Calculated properties

With r2SCAN+rVV10, we obtain for a neutral B monovacancy in BiSc₃(BO₃)₄ in R32, no. 155 (B-rich) a formation energy of 9.22 eV.
Calculations on the BaPt₄In₄ (001) surface in P4₂/nmc, no. 137 with RPBE yield an adsorption energy of H by RPBE of -0.09 eV, an adsorption energy of CO by RPBE of -0.997 eV and an adsorption energy of H less that of CO by RPBE of 0.91 eV.
Calculations on Bi₂OF₄ in C2/c, no. 15 with r2SCAN+rVV10 yield a net magnetic moment of 0.00 μB/atom.
Calculations on Cu2ZnGeTe4 in I-4 (no spin) with HSE06 yield a volume of 27.5 Å³/atom.
Calculations on the Gd₃AlO (221) surface in Pm-3m, no. 221 with r2SCAN+rVV10 yield a work function of 3.22 eV.
With r2SCAN+rVV10, we obtain for Sc5SbTe4 in I4/m a surface energy of the lowest termination of the easiest face of 0.49 J/m².
Calculations on Si2Se in Pmmn with r2SCAN yield a volume of 23.0 Å³/atom.
With r2SCAN, we obtain for Rb24Pb7AsF48 in P1 a density of 4.64 g/cm³, an energy above competing phases of 54 meV/atom and a cohesive energy of 3.72 eV/atom.
With r2SCAN, we obtain for La₂AlS in Cmcm, no. 63 a formation energy of -1.39 eV/atom.
Calculations on Hf₁₅ReO₃₂ in P1, no. 1 with r2SCAN yield a density of 10.18 g/cm³, an energy above competing phases of 42 meV/atom and a cohesive energy of 7.66 eV/atom.
Calculations on the ZrMoMn (031) surface in Imma, no. 74 with r2SCAN yield a surface energy of 2.29 J/m2.
Calculations on a neutral Se monovacancy in K₂Mo₉Se₉ in P6₃/m, no. 176 (Se-rich) with r2SCAN yield a formation energy of 3.08 eV.
Experiment gives Ba3Y4O9 (R3) a band gap of 5.59 eV (powder, diffuse reflectance). With r2SCAN+rVV10, we obtain for Ba₃Y₄O₉ in R32, no. 155 a calculated band gap of 3.80 eV.
Calculations on a neutral Cl vacancy in TlAuCl4 in C2/c (Cl-rich) with r2SCAN+rVV10 yield a formation energy of 1.81 eV.
With r2SCAN, we obtain for CuNbS₂ in P6₃mc, no. 186 a net magnetic moment of 0.00 μB/atom.
Calculations on the Y₄Si₃ (411) surface in I-43d, no. 220 with r2SCAN yield a surface energy of 1.43 J/m2.
With HSE06, we obtain for CdSb2O6 in P-31m a calculated least direct gap of 3.87 eV.
With r2SCAN+rVV10, we obtain for Sc₅GeAs₂ in Pnma, no. 62 (remark: the magnetic order is undecided) a largest atomic moment of 0.15 μB, a magnetisation of 0.06 T, a size of the spin polarisation at Fermi level of 0.00 % and a lead of parallel spins over the best other order of 2 meV per magnetic atom.
With r2SCAN, we obtain for the (110) surface of NbPd2 in Immm a surface energy of 1.96 J/m2.
When CdSiAs2 (I-42d) is measured, the band gap is 1.6 eV. Calculations on chalcopyrite cadmium silicon diarsenide with r2SCANh yield a calculated band gap of 1.61 eV.
With RPBE, we obtain for the Sc₄AsTe₃ (201) surface in Cmmm, no. 65 an adsorption energy of whole NH3 in RPBE of -0.67 eV.
With r2SCAN+rVV10, we obtain for scheelite-type sodium technetate(VII) a density of 3.88 g/cm³, an energy above competing phases of -149 meV/atom and a cohesive energy of 4.98 eV/atom.
Calculations on Ba₂GeP₂ in P2₁/c, no. 14 with r2SCAN+rVV10 yield a bulk modulus of 42 GPa.
Calculations on Sc₃CS₂ in Immm, no. 71 with r2SCAN yield a formation energy of -1.74 eV/atom.
With r2SCAN+U+rVV10, we obtain for CuMg₃Cr₈F₄₈ in P-1, no. 2 a calculated band gap of 0.11 eV.
Calculations on FeCo₄Ni₈ in C2/m, no. 12 with r2SCAN, with faces that a learned potential relaxed and DFT didn't yield a formation energy of a 5 nm particle, from slabs that a learned potential relaxed and DFT didn't of 0.200 eV per atom.
With r2SCAN, we obtain for LaPtSbO₆ in P312, no. 149 a bulk modulus of 150 GPa.
With r2SCAN, we obtain for Ruddlesden–Popper Ba₃Sn₂O₇ a hole mass in the heaviest direction of 4.44 mₑ, a holes' distance to the next band at their edge of 0.14 eV, a holes' least distance to the next band, among the states near their edge of 0.00 eV and a distance from the holes' edge to the other spin's of 0.00 eV.
Calculations on NiHfF₆ in Fm-3m, no. 225 with HSE06 yield a calculated band gap of 6.65 eV.
With r2SCAN, we obtain for Ruddlesden–Popper Na₂La₂Ti₃O₁₀ a bulk modulus of 135 GPa.
With r2SCAN+rVV10, we obtain for Ni₂BiTe in P-6m2, no. 187 (remark: with most of the surface rearranged) an elongation of the equilibrium shape of 1, a flatness of the equilibrium shape of 1.36, a mean surface energy of the equilibrium shape of 0.76 J/m², a formation energy of a 5 nm particle of 0.004 eV per atom and a sphericity of the equilibrium shape of 0.95.
Calculations on FeVTe3 in P21/m with r2SCAN+rVV10 yield a density of 6.29 g/cm³, an energy above competing phases of 65 meV/atom, a cohesive energy of 3.78 eV/atom and a states at Fermi level of 0.18 per eV per atom.